DFT results

| Formula | Space group | Theory | Result | experiment |
|---|---|---|---|---|
| LiAg3HfTe4 | P-43m | hybrid DFT (HSE06) | calculated min. direct gap 2.73 eV; calculated Eg (with SOC) 2.19 eV; calculated smallest direct gap including spin–orbit coupling (SOC) 2.61 eV | - |
| RaCaFe4O8 | P-31m | hybrid DFT (HSE06) | calculated min. direct gap 4.70 eV; calculated Eg (with SOC) 4.67 eV | - |
| ordered Na0.5Li0.5ZnH3 | C2/c | DFT (r2SCAN) | calculated min. direct gap 3.83 eV | - |
| Sr2PbSnO6 | P21/c | hybrid DFT (HSE06) | calculated min. direct gap 2.30 eV; calculated Eg (with SOC) 2.30 eV; calculated smallest direct gap including spin–orbit coupling (SOC) 2.30 eV | - |
| Ca2MoO5 | C2 | hybrid DFT (HSE06) | calculated min. direct gap 4.49 eV; calculated Eg (with SOC) 4.37 eV | - |
| C12H10MnN2O6 | C2/c | hybrid DFT (HSE06) | calculated min. direct gap 2.87 eV | - |
| Sr3Te2Se | Immm | hybrid DFT (HSE06) | calculated min. direct gap 3.07 eV; calculated Eg (with SOC) 2.26 eV; calculated smallest direct gap including spin–orbit coupling (SOC) 2.86 eV | - |
| CsNaAgAs | P21/m | hybrid DFT (HSE06) | calculated min. direct gap 1.69 eV; calculated Eg (with SOC) 1.35 eV | - |
| InBr | I41/amd | hybrid DFT (HSE06) | calculated min. direct gap 1.63 eV; calculated Eg (with SOC) 1.33 eV | InBr (Cmcm): smallest direct gap = 2.33 eV (2 K, polarised reflection), band gap = 2.13 eV (single crystal, 2 K, wavelength-modulated absorption) |
| Ba6P3N | R-3 | hybrid DFT (HSE06) | calculated min. direct gap 1.45 eV; calculated Eg (with SOC) 1.35 eV | - |
| Cs2Ac2US6 | C2/m | hybrid DFT (HSE06) | calculated min. direct gap 2.79 eV | - |
| Cs4MnS4 | P42/nmc | hybrid DFT (HSE06) | calculated min. direct gap 0.95 eV | - |